Simulation summary

| crystal | space group | system | functional | remark | V/N [Å3/atom] | expt. |
|---|---|---|---|---|---|---|
| cubic Mn3Sn | Fm-3m | - | MACE-MPA-0 (machine-learned potential) | not the ground state | 14 | Mn3Sn (P63/mmc): volume = 15.77 Å³/atom (diffraction) |
| tetragonal ordered In0.5Ga0.25Al0.25Sb | I-4 | - | PET-OMat-S+D3(BJ) (machine-learned potential) | - | 32 | - |
| tetragonal ordered K0.5Na0.5AlSi | P4mm | - | PBEsol | - | 23 | - |
| rhombohedral WV2TaC4 | R3m | - | PBEsol | - | 10 | - |
| rhombohedral Al4NP2As | R3m | 6 GPa | CHGNet 0.3.0 (machine-learned potential) | doubtful: it relaxed to a cell whose proportions differ from the given one's by over 8% | 17 | - |
| tetragonal MoRh3Al2 | P4/mmm | - | SevenNet-l3i5 (machine-learned potential) | - | 14 | - |
| SnSi4 | C2/m | - | GFN1-xTB (tight binding) | - | 24 | - |
| Z-phase TaCrN | P4/nmm | - | HSE06 | - | 11 | - |
| trigonal B2AsP | P3m1 | superlattice with a 3 + 3 repeat | r²SCAN | - | 13 | - |
| YSc2In3S6 | C2/m | - | SevenNet-0 (machine-learned potential) | - | 24 | - |
| tetragonal InGa2Sb3 | I-4m2 | 3 GPa | r²SCAN | - | 29 | - |
| rhombohedral La2PtSe | R-3m | - | HSE06 | - | 29 | - |